Q: What does v2-sregTM give for C3N4Ti2W5 [P3m1, No. 156]?
A: The density of states within about 0.4 eV of the Fermi energy is 0.370 states/eV per atom.

Q: What does HSE06 give for Br2Cl4Rb2Ti (100) [I4/mmm, No. 139] (film 14.3 angstroms in thickness)?
A: The calculated direct band gap is 3.174 eV.

Q: What does r2SCAN give for antimony replacing tellurium in Cd3HgTe4 [I-42m, No. 121] (1 of 16 replaced)?
A: The a-axis lattice constant is 6.519 Å, the unit cell dimension c is 13.26 Å, the average distance from the dopant site to its 4 nearest neighbors is 2.767 Å and the ΔV_atom/V_atom is -0.286 %.

Task: estimate the PET-MAD-S 1.6+D3(BJ) (machine-learned potential) result for GaGeS3 [P-31m, No. 162].
Answer: formation energy from the elements -0.57 eV/atom

Task: estimate the HSE12s result for the (100) surface plane of HfO2 (hafnium oxide) [Pmn21, No. 31] (film 8.5 angstroms in thickness).
Answer: calculated direct band gap 4.642 eV
Measurements on bulk HfO2 (monoclinic, P21/c) find a smallest direct gap of 5.61 eV (powder, 300 K, diffuse reflectance).

Task: estimate the rVV10 result for Rh substituting for Hf (10-fold site) in Hf3Te2 [I4/mmm] (1 in 15).
Answer: density of states within about 0.4 eV of the Fermi energy 0.621 states/eV per atom

Task: estimate the HSE12s result for AlSbTe3 [P21/m, No. 11].
Answer: calculated direct band gap 0.237 eV

Q: What does PBEsol give for Cs5F4H [I4/m, No. 87] (remark: without LO-TO splitting)?
A: The highest optical phonon frequency at Γ is 558 cm^-1.

Task: estimate the r2SCAN result for CoNi2Si4V2 (100) [I4mm, No. 107] (film 7.5 angstroms in thickness).
Answer: total magnetic moment per atom 0.22 μB per atom

Q: What does BEEF-vdW give for carbon replacing nitrogen (4-fold site) in Hf4N5 [I4/m, No. 87] (1 of 20 replaced)?
A: The density of states within about 0.4 eV of the Fermi energy is 0.175 states/eV per atom.

Task: estimate the mBEEF result for Hf substituting for Ti (site 4 of 5) in Ti5VC2N4 [Cm] (1 in 15) (remark: doubtful: it includes the strain energy of another functional's geometry).
Answer: substitutional energy -0.06 eV

Task: estimate the r2SCAN+D3(BJ) result for chlorine replacing fluorine (4-fold site) in F5NaNbORb2 [I4mm, No. 107] (1 of 20 replaced) (remark: doubtful: the average over energy may be far from the value at the Fermi level itself, and can even change the other way).
Answer: density of states within about 0.4 eV of the Fermi energy 0.280 states/eV per atom

Q: What does optB86b-vdW give for PtTe5 [Cmmm, No. 65]?
A: The density of states within about 0.2 eV of the Fermi energy is 0.275 states/eV per atom.

Task: estimate the EAM (force field) result for MgPt2Ti2 [P4/mbm, No. 127] (remark: doubtful: it relaxed to a cell whose proportions differ from the given one's by over 8%).
Answer: single-crystal elastic constant C44 36.88 GPa, Hill-averaged Poisson ratio 0.370, longitudinal acoustic velocity (polycrystalline average) 4.180 km/s, S-wave velocity of the polycrystalline material 1.899 km/s and Debye temperature ΘD from the average sound velocity 244.2 K

Task: estimate the HISS result for AgBaCrTe3 (010) [P21/m, No. 11] (film 8.5 angstroms in thickness) (remark: doubtful: it includes the strain energy of another functional's geometry).
Answer: E_surf 0.52 J/m²

Task: estimate the PBEsol result for Si3Ti2V2 [C2/m, No. 12].
Answer: formation energy from the elements -0.50 eV/atom

Q: What does r2SCAN give for a neutral carbon-site vacancy (next to 1 Mo and 3 Si) in C4MoSiW2 [P3m1, No. 156] (periodic cell with 32 atoms)?
A: The average outward displacement of the defect's nearest neighbors is -0.129 Å and the largest displacement magnitude among host-lattice atoms is 0.329 Å.

Q: What does r2SCAN+rVV10+SOC give for Cu5GePt2 (100) [Pbam, No. 55] (film 13.1 angstroms in thickness) (remark: doubtful: it includes the strain energy of another functional's geometry)?
A: The E_surf is 2.08 J/m².

Q: What does HSE06 give for SiBi3S6 [Cmc21]?
A: The density of states within about 0.4 eV of the Fermi energy is 0.313 states/eV per atom.

Task: estimate the PBEsol result for Co4Mn [I4/m, No. 87] (remark: doubtful).
Answer: volume 10.3 Å³ per atom

Q: What does r2SCAN+rVV10 give for the (110) surface plane of InAsO4 (indium arsenate) [I41/amd, No. 141] (film 9.7 angstroms in thickness)?
A: The calculated direct band gap is 2.532 eV.

Q: What does PBEsol give for CdMgO6Sn2 [R3, No. 146]?
A: The mean clamped-ion dielectric constant is 4.378 and the long-wavelength index of refraction (isotropic average) is 2.092.

Q: What does LDA give for tin replacing indium in Co2InIr2Ti2Zn [P-4m2, No. 115] (1 of 4 replaced)?
A: The density of states within about 0.4 eV of the Fermi energy is 0.604 states/eV per atom, the near-EF spin polarization is 20.51 %, the total spin magnetic moment of the cell is 4.869 μ_B and the maximum spin magnetic moment on a single atom is 0.596 μ_B.

Task: estimate the r2SCAN result for Al3BaMg9 [P-1, No. 2].
Answer: density of states within about 0.4 eV of the Fermi energy 0.374 states/eV per atom

Task: estimate the r2SCAN result for Ca3La4 (101) [I4/mmm, No. 139] (film 3.7 angstroms in thickness).
Answer: calculated band gap Eg 0.00 eV

Q: What does r2SCAN+SOC give for a neutral niobium-site vacancy (site 1 of 5) in Nb14SnTa [P4/mmm, No. 123] (32-atom host supercell, chemical potentials taken from the elemental phases) (remark: doubtful: it includes the strain energy of another functional's geometry)?
A: The formation enthalpy is 2.70 eV.

Task: estimate the LDA result for a sheet of HfS2Br2.
Answer: E_vac − E_VBM 6.26 eV

Q: What does r2SCAN give for bismuth replacing antimony in filled skutterudite Ru4Sb12Sr (1 of 24 replaced)?
A: The density of states within about 0.4 eV of the Fermi energy is 0.640 states/eV per atom.

Q: What does HSEsol give for Mg3Se4Sn (100) [I-42m, No. 121] (film 15.4 angstroms in thickness)?
A: The calculated band gap Eg is 0.29 eV.

Q: What does r2SCAN give for AuGaHf4N2 (11-20) [P-6m2, No. 187] (film 6.4 angstroms in thickness)?
A: The E_surf is 1.97 J/m².

Q: What does HISS give for Na5H4F [C2/m]?
A: The average electron effective mass is 0.55 m_e.

Task: estimate the HSE06 result for BeCd2SeTe2 [Imm2].
Answer: a-axis lattice constant 4.231 Å, b-axis lattice constant 4.289 Å, unit cell dimension c 18.82 Å, theoretical density 5.524 g/cm³, mean nearest-neighbour distance 2.585 Å and shortest interatomic distance 2.385 Å